Computed values

| formula | space group | system | method | result | experimental value |
|---|---|---|---|---|---|
| cubic double perovskite ScPb2TaO6 | - | at 12 GPa | HSE06 | a-axis length 7.968 Å; mass density 9.668 g/cm³; ⟨d_NN⟩ 2.132 Å; smallest first-neighbour distance of tantalum 1.951 Å; longest center-to-vertex distance in the Ta coordination polyhedron 1.951 Å; volumetric strain -5.881 % | ScPb2TaO6 (Fm-3m) at ambient pressure: a = 8.136 Å (powder X-ray diffraction) |
| C18H10Cl2O2S2 | P-1, No. 2 | at 3 GPa | r2SCAN+D3(BJ) | a-axis length 3.566 Å; length of lattice vector b 8.412 Å; c-axis lattice parameter 10.92 Å; mass density 2.006 g/cm³; ⟨d_NN⟩ 1.263 Å; smallest first-neighbour distance of carbon 1.076 Å | C18H10Cl2O2S2 (P-1): a = 3.861, b = 8.825, c = 11.232 Å (single crystal, 130 K, single-crystal X-ray diffraction, on the paper's own axes) |
| CoNiSi2 | P21 | - | r2SCAN | a-axis length 4.411 Å; length of lattice vector b 4.416 Å; c-axis lattice parameter 4.419 Å; mass density 6.706 g/cm³; ⟨d_NN⟩ 2.312 Å; conventional unit cell angle β 90.25 deg | - |
| RbLi2BrCl2 | Immm | +1.6% uniaxial strain along [010] | HSE06 | a-axis length 4.200 Å; length of lattice vector b 5.496 Å; c-axis lattice parameter 12.99 Å; mass density 2.771 g/cm³; ⟨d_NN⟩ 2.608 Å; smallest first-neighbour distance of rubidium 3.459 Å | - |
| Zr3NiO | Cmcm, No. 63 | under biaxial strain of +0.75% in the (010) plane | r2SCAN | a-axis length 3.360 Å; length of lattice vector b 10.88 Å; c-axis lattice parameter 8.855 Å; mass density 7.148 g/cm³; ⟨d_NN⟩ 2.373 Å; smallest first-neighbour distance of nickel 2.658 Å | - |
| Ga2AlPAs2 | Imm2 | - | PBEsol | a-axis length 3.961 Å; length of lattice vector b 3.961 Å; c-axis lattice parameter 16.74 Å; mass density 4.391 g/cm³; ⟨d_NN⟩ 2.413 Å; smallest first-neighbour distance of phosphorus 2.385 Å | - |
| ZnGaAlS4 | I-4, No. 82 | under biaxial strain of +2.4% in the (001) plane | r2SCAN | a-axis length 5.430 Å; c-axis lattice parameter 10.13 Å; mass density 3.228 g/cm³; ⟨d_NN⟩ 2.286 Å; smallest first-neighbour distance of zinc 2.361 Å; longest center-to-vertex distance in the Zn coordination polyhedron 2.361 Å | - |
| AsS2 | C2/m, No. 12 | - | HSE06+D3 | a-axis length 12.30 Å; length of lattice vector b 3.673 Å; c-axis lattice parameter 6.825 Å; mass density 3.282 g/cm³; ⟨d_NN⟩ 2.162 Å; conventional unit cell angle β 114.2 deg | - |
| ScFeAl2 | Cmcm | spins alternating (001) planes | PBEsol | a-axis length 3.812 Å; length of lattice vector b 9.354 Å; c-axis lattice parameter 7.019 Å; mass density 4.107 g/cm³; ⟨d_NN⟩ 2.500 Å | - |
| Cs3TaO4 | Imm2 | - | HSE06 | a-axis length 6.679 Å; length of lattice vector b 9.175 Å; c-axis lattice parameter 7.087 Å; mass density 4.922 g/cm³; ⟨d_NN⟩ 2.217 Å | - |
| PtNi9 | P-6m2, No. 187 | ferromagnetic order | PBEsol | a-axis length 2.522 Å; c-axis lattice parameter 20.14 Å; mass density 10.83 g/cm³; ⟨d_NN⟩ 2.449 Å | - |
| Au2CdSiS3Te | Cm | - | PBEsol | a-axis length 8.275 Å; length of lattice vector b 8.114 Å; c-axis lattice parameter 6.796 Å; mass density 6.910 g/cm³; ⟨d_NN⟩ 2.319 Å; conventional unit cell angle β 127.0 deg | - |